First-principles data

| formula | symmetry | system | method | calculated VBM–CBM gap [eV] | experimental value |
|---|---|---|---|---|---|
| Ti3Cr2N5 | C2/m | (100) surface, 4.3 Å film | DFT (PBEsol) | 0.00 | - |
| Th2S3-type Ti2O3 | Pnma | (100) surface, 11.7 Å film | DFT (PBEsol) | 0.00 | bulk Ti2O3 (R-3c): band gap = 0.1 eV |
| YNiSi3 | Cmmm, no. 65 | (100)-oriented surface, 5.8 Å thick film | DFT (PBE) | 0.00 | bulk YNiSi3 (Cmmm): band gap = 0 eV (a metal, no gap) |
| RuAl | - | (110) film, about 8 Å thick, with Ta for the outermost Al | DFT (r2SCAN) | 0.00 | - |
| ZrTa2C3 | P-3m1, no. 164 | - | optB88-vdW | 0.00 | - |
| HfSnO4 | C2/m | (100) surface, 15.8 Å film | DFT (r2SCAN) | 2.48 | - |
| matlockite-type SrFBr | P4/nmm, no. 129 | (100)-oriented surface, 8.3 Å thick film | DFT (r2SCAN) | 5.05 | - |
| InGaP2 | Pmn21, no. 31 | (100)-oriented surface, 6.0 Å thick film | HSE06@PBE | 1.17 | bulk Ga0.5In0.5P (alloy, F-43m): band gap = 1.9 eV (298 K, direct, random alloy (disordered Ga/In)) |
| AuCd | R-3m | (11-20) surface, 6.0 Å film | optB88-vdW | 0.00 | - |
| χ-WCo3 | - | - | DFT (r2SCAN) | 0.00 | - |
| CdTiBrCl5 | - | free-standing 2D crystal | DFT (PBEsol) | 1.82 | - |
| AgCuAl2 | R3m | (11-20) surface, 4.3 Å film | DFT (r2SCAN) | 0.00 | - |
| BaPd2PSb | P4mm, no. 99 | - | DFT (PBEsol) | 0.00 | - |
| magnesium bromide | - | free-standing 2D crystal | HSE06@PBE | 6.20 | - |
| Bi2S3 | - | sheet | HSE06@PBE | 2.05 | - |
| BiSb3Se4Te2 | - | free-standing 2D crystal | PBE0@PBE | 1.89 | - |
| MgCdAsCl | P3m1 | - | hybrid DFT (HSE06) | 0.36 | - |
| MoW2Re | Ama2, no. 40 | - | rSCAN | 0.00 | - |
| CaMgO4 | P21/c, no. 14 | (001)-oriented surface, 5.2 Å thick film | DFT (PBE) | 3.26 | - |
| 4H-silicon carbide | P63mc, no. 186 | (10-10)-oriented surface, 10.7 Å thick hydrogen-passivated film | HSEsol | 3.47 | bulk SiC (4H, P63mc): band gap = 3.26 eV (indirect) |
| molybdenum trioxide | P6/mmm, no. 191 | - | HSE03 | 0.62 | MoO3 (orthorhombic layered, Pnma): band gap = 3.0 eV |
| aluminum nitride | - | - | hybrid DFT (HSE06) | 5.41 | band gap = 6.2 eV (2H, direct) |
| GaAl2P3 | P3m1, no. 156 | (11-20)-oriented surface, 3.8 Å thick film | GLLB-SC | 3.65 | - |
| hexagonal diamond silicon | P63/mmc, no. 194 | (11-20)-oriented surface, 3.8 Å thick hydrogen-passivated film | DFT (r2SCAN) | 3.40 | bulk Si (4-layer polytype, P63/mmc): band gap = 1.2 eV (optical transmission) |